First-principles data

DFT (PBEsol) run on Ga2Zn3La2 (space group C2/m, no. 12) finished: calculated E_gap = 0.00 eV
r2SCAN0 run on Bi4Se3O4 (space group Amm2, no. 38) finished: calculated E_gap = 2.16 eV
HISS run on BiOsSe (space group P21/c, no. 14) finished: calculated E_gap = 1.55 eV
MS-PBEl run on Cs7RbAs2I2 (space group Pm) finished: calculated E_gap = 0.31 eV
DFT-LDA run on Sr2CN2F2 (space group P-3m1), (11-20) surface, 8.0 Å film finished: calculated E_gap = 2.82 eV
DFT (PBEsol) run on CoCr (space group Pmma, no. 51), (001) surface, t_film = 12.9 Å finished: calculated E_gap = 0.00 eV
HSE06 hybrid DFT run on Ag4Ti (space group I4/m, no. 87), (100) surface, t_film = 16.1 Å finished: calculated E_gap = 0.00 eV
mBEEF run on Ga2InBAs4 (space group Cm, no. 8), (010) surface, t_film = 5.9 Å finished: calculated E_gap = 0.37 eV
HSE06 hybrid DFT run on InAg2 (space group I41/amd, no. 141), (001) surface, t_film = 12.6 Å finished: calculated E_gap = 0.00 eV
HSE06 hybrid DFT run on inverse Heusler CoFe2Si (space group F-43m, no. 216), (110) surface, t_film = 7.8 Å finished: calculated E_gap = 0.00 eV
MS1 run on KRbCdCl2Br2 (space group Cmcm) finished: calculated E_gap = 3.32 eV
HISS run on gadolinium nickelate (GdNiO3) (space group Pnma, no. 62) finished: calculated E_gap = 0.00 eV
PBEsol+DMFT run on TaAlTiNaO6 (space group R3, no. 146) finished: calculated E_gap = 0.58 eV
DFT (PBEsol) run on silver aluminium oxide (AgAlO2) (space group I-42d, no. 122), (110) surface, t_film = 10.5 Å finished: calculated E_gap = 0.99 eV; vs measured: AgAlO2 (Pna21): optical gap = 2.95 eV (at an unstated temperature, on a powder)
HSE06+D3(BJ) run on Hf3TaS2Se6 (space group P2/m) finished: calculated E_gap = 0.00 eV
rVV10 run on ScSb3Se4Te2 (space group Pm, no. 6), two-dimensional structure, 2-layer slab (remark: doubtful: the gap is so narrow that the bands may be crossed or inverted) finished: calculated E_gap = 0.12 eV
DFT (PBEsol) run on Ga3Ag2Y2 (space group C2/m, no. 12) finished: calculated E_gap = 0.00 eV
M08-HX run on Ta4Sr5O15 (space group P-3m1, no. 164) finished: calculated E_gap = 7.32 eV; vs measured: band gap = 4.75 eV (hexagonal, powder)
DFT (PBEsol) run on CrMn2Co (space group P4/mmm), (110) surface, 4.0 Å film (remark: doubtful) finished: calculated E_gap = 0.00 eV
r2SCAN meta-GGA run on In2Ni6C (space group Fm-3m, no. 225) finished: calculated E_gap = 0.00 eV
r2SCAN meta-GGA run on CaK2Br4 (space group C2/m, no. 12), (100) surface, t_film = 12.2 Å finished: calculated E_gap = 5.05 eV
SOGGA run on In2CuNi2, thin (11-20)-oriented layer, film thickness ~8 Å, plane indexed on the ordered lattice finished: calculated E_gap = 0.00 eV
DFT (PBEsol) run on AuAg3 (space group Pmmn, no. 59) finished: calculated E_gap = 0.00 eV
vdW-DF-cx run on PdK2Te2 (space group Immm, no. 71), (100) surface, t_film = 8.0 Å finished: calculated E_gap = 0.00 eV
DFT (PBEsol) run on BiAgF4 (space group I41md, no. 109), (100) surface, t_film = 11.5 Å finished: calculated E_gap = 2.10 eV
r2SCAN meta-GGA run on WNbB (space group Cmcm, no. 63), (100) surface, t_film = 6.5 Å finished: calculated E_gap = 0.00 eV
DFT (PBEsol) run on TiSi (space group Cmcm), (010) surface, 14.0 Å film finished: calculated E_gap = 0.00 eV; vs measured: bulk TiSi (Pnma): band gap = 0 eV (metallic, no gap)
r2SCAN meta-GGA run on TiTaMn (space group I4mm), (110) surface, 10.7 Å film finished: calculated E_gap = 0.00 eV
r2SCAN meta-GGA run on RhCaSiN (space group P4/nmm, no. 129), (100) surface, t_film = 3.9 Å (remark: doubtful: the gap is so narrow that the bands may be crossed or inverted) finished: calculated E_gap = 0.08 eV
HSE06 hybrid DFT run on wolframite-type ferrous molybdate, (001) surface, t_film = 7.3 Å (remark: doubtful: the cells may be in different spin or electronic states, so their differences needn't come from the stated change) finished: calculated E_gap = 1.26 eV
DFT (PBEsol) run on ordered BaSe0.5Te0.5 (space group R-3m, no. 166), (11-20) surface, t_film = 14.3 Å finished: calculated E_gap = 1.43 eV
HSE06 hybrid DFT run on InAu4 (space group I4/m, no. 87), (100) surface, t_film = 6.6 Å finished: calculated E_gap = 0.00 eV